| crystal | symmetry | case | observed | method | remark | volume [Å³ per atom] |
|---|---|---|---|---|---|---|
| Si3ZrO8 | Cmmm | - | - | GGA-PBEsol | - | 9.6 |
| tetragonal PdS | - | 12 GPa | PdS (P42/m) at ambient pressure: volume 17.07 Å³/atom (diffraction) | GGA-PBE | - | 16.2 |
| SnGeSi$_2$O$_8$ | P3, No. 143 | 8 GPa | - | GGA-PBE | - | 16.1 |
| AuO2 | Cmcm | - | - | LDA | doubtful: it relaxed to a cell whose proportions differ from the given one's by over 8% | 11.6 |
| AlNbO$_4$ | I$\bar{4}$m2, No. 119 | - | - | GGA-PBE | - | 11.8 |
| GaSbBN$_3$ | P3m1, No. 156 | - | - | rev-vdW-DF2 | - | 14.3 |
| YB$_6$ | Pm$\bar{3}$m, No. 221 | - | - | r²SCAN | - | 9.8 |
| Sn$_2$Si$_4$C$_3$Ge$_3$ | P3m1, No. 156 | - | - | r²SCAN | - | 17.6 |
| Mg2ZnO3 | P-3m1 | +2% biaxial strain in the (0001) plane | - | LDA | - | 9.4 |
| Al$_3$AsSb$_2$ | I$\bar{4}$m2, No. 119 | - | - | PET-MAD-S 1.6 (machine-learned potential) | - | 27.2 |
| GeBi$_4$Te$_7$ | P$\bar{3}$m1, No. 164 | - | - | rev-vdW-DF2 | - | 33.3 |
| MoRu | P$\bar{6}$m2, No. 187 | - | - | MACE-MPA-0 (machine-learned potential) | - | 14.9 |
| WNbP2Br2 | P-6m2 | -0.8% biaxial strain in the (0001) plane | - | rev-vdW-DF2 | - | 19.1 |
| 2H-WTe$_2$ | - | - | - | LDA | - | 24.3 |
| AuNbCGe | R3m, No. 160 | - | - | PET-MAD-S 1.6 (machine-learned potential) | - | 17.8 |
| BN | P6$_3$/mmc, No. 194 | under biaxial strain of +2% in the (0001) plane | unstrained BN (P63/mmc): volume 9.04 Å³/atom (diffraction) | r2SCAN+rVV10 | - | 9.3 |
| Cu$_3$Ag$_3$Sn$_2$ | P4mm, No. 99 | 10 GPa | - | PET-OMAD-S (machine-learned potential) | - | 15.0 |
| Hf$_3$N$_2$O$_3$ | Cmcm, No. 63 | under uniaxial strain of +1.5% in the [001] direction | - | r²SCAN | - | 13.9 |
| CoSbO4 | I-4m2 | +1.6% biaxial strain in the (100) plane | - | GGA-PBE | - | 12.3 |
| SrPbTi$_2$O$_6$ | I$\bar{4}$2m, No. 121 | - | - | PET-OMAD-S (machine-learned potential) | - | 11.9 |
| Bi$_4$O$_4$TeSe | Cmmm, No. 65 | - | - | GGA-PBEsol | - | 19.1 |
| Ti2Ru4PtAl3 | R3m | -3% uniaxial strain along [0001] | - | PET-OMat-S (machine-learned potential) | - | 13.9 |
| CoAgBr2 | R3m | - | - | GGA-PBE | - | 25.1 |
| RuTe2 | Pa-3 | +1% biaxial strain in the (001) plane | unstrained RuTe2 (Pa-3): volume 21.75 Å³/atom (diffraction) | PET-OMat-S (machine-learned potential) | - | 22.8 |